* TaWO4 in Cmmm, (100) surface, 3.5 Å film: GGA-PBEsol mean distance to the closest neighbouring atom 1.954 Å, distance between the top and bottom atomic planes of the slab 2.678 Å, minimum distance between any two atoms 1.923 Å
* Li2TaNbO6 (lithium tantalum niobium oxide) in C2: GGA-PBEsol calculated energy band gap 3.76 eV
* Co4Pd3 intermetallic, thin (100)-oriented layer, around 10 Å thick, {211} surface in the parent cubic setting: GGA-PBEsol near-Fermi-level density of states (DOS, window half-width ≈ 0.2 eV) 1.074 states/eV per atom, degree of spin polarisation around E_F -70.84 %, largest atomic spin magnetic moment 1.926 μB
* HfZrCN in P4/mmm, Va_{Zr}×, 32-atom supercell: r²SCAN near-Fermi-level density of states (DOS, window half-width ≈ 0.4 eV) 0.203 states/eV per atom
* ScTaGaAl in Pmm2, (110) surface, 7.1 Å film: MACE-MPA-0 (machine-learned potential) surface formation energy 1.42 J m-2
* Ta2NbGe6 (tantalum niobium germanide) in C222: PET-OMAD-S (machine-learned potential) volume per atom 15.8 Å3/atom
* HfNbC2 (hafnium niobium carbide) in P4/mmm, Ta_{Hf}, on 1 of 8 sublattice sites: TPSS near-Fermi-level density of states (DOS, window half-width ≈ 0.4 eV) 0.290 states/eV per atom
* TiRuO4 (titanium ruthenium oxide) in Cmmm, (010) surface, 13.3-Å-thick slab: DFT-LDA near-Fermi-level density of states (DOS, window half-width ≈ 0.2 eV) 0.638 states/eV per atom, degree of spin polarisation around E_F -11.59 %, largest atomic spin magnetic moment 0.405 μB
* BaSr intermetallic in Pm-3m: GGA-PBE lattice parameter a 4.903 Å
* Al4P3As in Cm: r²SCAN average ε_∞ 7.543, mean long-wavelength refractive index 2.747
* Si: GGA-PBEsol Voigt–Reuss–Hill shear modulus 61.43 GPa, Hill Young's modulus E_H 151.3 GPa, elastic stiffness coefficient c11 156.5 GPa, elastic stiffness coefficient c12 62.42 GPa, elastic stiffness coefficient c44 73.45 GPa, Poisson's ratio (Voigt–Reuss–Hill average) 0.231; vs observed: shear modulus 63.7 GPa (300 K, sqrt(C44(C11-C12)/2) from single-crystal constants), Young's modulus 179 GPa (diamond cubic, 298 K), C11 166 GPa (cubic, single crystal, 298 K), C12 64 GPa (cubic, single crystal, 298 K), C44 79.6 GPa (cubic, single crystal, 298 K), Poisson's ratio 0.28 (298 K)
* GaBP2 in P3m1, (11-20) surface, 7.1-Å-thick slab: GGA-PBE ionization potential (IP) 5.18 eV
* GeTiO4 in Cmmm, (100) surface, 9.6-Å-thick slab: SevenNet-0 (machine-learned potential) surface formation energy 0.60 J m-2
* ScAlO3 (scandium aluminum oxide) in C2/m: GGA-PBEsol volume per atom 11.2 Å3/atom; vs observed: ScAlO3 (Pnma): volume 9.30 Å³/atom (283 K, diffraction)
* WMo2S6 (tungsten molybdenum sulfide) in Cm, two-dimensional crystal, 2L: r²SCAN+D3(BJ) cleaving energy 0.47 J m-2
* Al2Se3 (aluminum selenide) in Cc: GGA-PBEsol volume per atom 24.5 Å3/atom; vs observed: volume 24.63 Å³/atom (diffraction)
* Ba3P4 (barium phosphide) in Cc, Va_{Ba}× (site 2 of 2), P-rich environment, 28 atoms per supercell: GGA-PBE defect formation enthalpy ΔH_f 1.54 eV
* Ta2WMo2 intermetallic in Cm, (010) surface, 6.8-Å-thick slab: GGA-PBE mean distance to the closest neighbouring atom 2.705 Å, distance between the top and bottom atomic planes of the slab 4.573 Å, minimum distance between any two atoms 2.675 Å
* vacancy-ordered double perovskite Cs2PbCl6 in Fm-3m, (111) surface, 12.5-Å-thick slab: GGA-PBE conduction band minimum below the vacuum level 5.44 eV
* GaSb in I-4m2: RPBE+D3 near-Fermi-level density of states (DOS, window half-width ≈ 0.2 eV) 0.397 states/eV per atom, average electron speed at the Fermi level 12.03 10⁵ m/s
* B2 CoAl in Pm-3m, (110) surface, 22.2 Å film: GGA-PBE mean distance to the closest neighbouring atom 2.449 Å, distance between the top and bottom atomic planes of the slab 20.38 Å, minimum distance between any two atoms 2.396 Å
* MgLu2 in R32: GGA-PBEsol volume per atom 26.2 Å3/atom
* C15 LaRu2, Ru_{La}×, Ru-rich environment, 24 atoms per supercell: GGA-PBE (remark: doubtful: it includes the strain energy of another functional's geometry) defect formation enthalpy ΔH_f 1.81 eV
* TiP-type ZrAs, P_{As} (site 1 of 2), on 1 of 16 sublattice sites: GGA-PBEsol lattice parameter a 3.777 Å, unit-cell parameter c 12.79 Å, average nearest-neighbor distance at the 6-coordinate dopant site 2.555 Å, atomic volume change ΔΩ/Ω_0 -0.592 %